YTaO4 [P-4m2], at 6 GPa
functional: LDA
calculated minimum direct band gap: 2.826 eV
observed: YTaO4 (C2/c) at ambient pressure: band gap = 5.0 eV (transmittance)

Sc₂GeSb₂Se₇ [P3̄m1, #164], (0001) biaxial strain, ε = -0.75%
functional: HSE06
calculated minimum direct band gap: 0.768 eV

fluorite-type MgF2 [Fm-3m]
functional: HSE06@PBE
calculated minimum direct band gap: 9.266 eV
observed: MgF2 (P42/mnm): band gap = 12.2 eV

BeZnSeTe [Pmm2, #25], (100) biaxial strain, ε = +1.2%
functional: GW (G₀W₀@PBE)
calculated minimum direct band gap: 2.200 eV